[DFT (PBE)] TaO2F (space group #131), under 3 GPa: volume per atom = 15.1 A^3/atom
[PET-MAD-S 1.6 (machine-learned potential)] CdMgSSe (space group Pmm2): volume per atom = 25.7 A^3/atom
[DFT (PBE)] NaTl-type LiGa: volume per atom = 15.3 A^3/atom; vs measured: volume 14.67 Å³/atom (diffraction)
[DFT (PBE)] Ni2AgSn intermetallic (space group #225): volume per atom = 14.8 A^3/atom
[DFT (r2SCAN)] Ta3C2Si (space group #194): volume per atom = 12.8 A^3/atom
[PBE+D3(BJ)] NbWS4 (space group P-6m2): volume per atom = 18.0 A^3/atom
[optB88-vdW] rubidium bromide RbBr (space group #221): volume per atom = 35.0 A^3/atom; vs measured: RbBr (Fm-3m): volume 40.65 Å³/atom (diffraction)
[rev-vdW-DF2] AlBSb2 (space group #51): volume per atom = 26.2 A^3/atom
[PBE+D3(BJ)] MoSSe (space group P63mc), -0.8% uniaxial strain along [1-100]: volume per atom = 18.3 A^3/atom
[PBE+D3(BJ)] tin magnesium oxide SnMgO2 (space group #99), under 4 GPa: volume per atom = 15.1 A^3/atom
[DFT (PBE)] MgZn4S3Se2 (space group R3m), +1.2% uniaxial strain along [1-100]: volume per atom = 22.2 A^3/atom
[DFT (PBEsol)] Si6C5Ge (space group #8), -1.5% biaxial strain parallel to (010): volume per atom = 11.5 A^3/atom